{"compound": "2H-CuAlO2", "space_group": "P6_3/mmc", "method": "PET-OMat-S (machine-learned potential)", "average volume per atom [Å³/atom]": 10.2, "observed": "volume 9.99 Å³/atom (diffraction)"}